DFT results

DFT (PBEsol) gives molybdenum monoboride (MoB) in I41/amd, #141 (compare: elements) a volume in PBEsol of 10.16 Å³ per atom and a formation energy in PBEsol of -0.567 eV per atom. When it is measured, the volume is 10.23 Å³/atom (diffraction) and the formation enthalpy is -103.9 kJ/mol (powder, 298 K).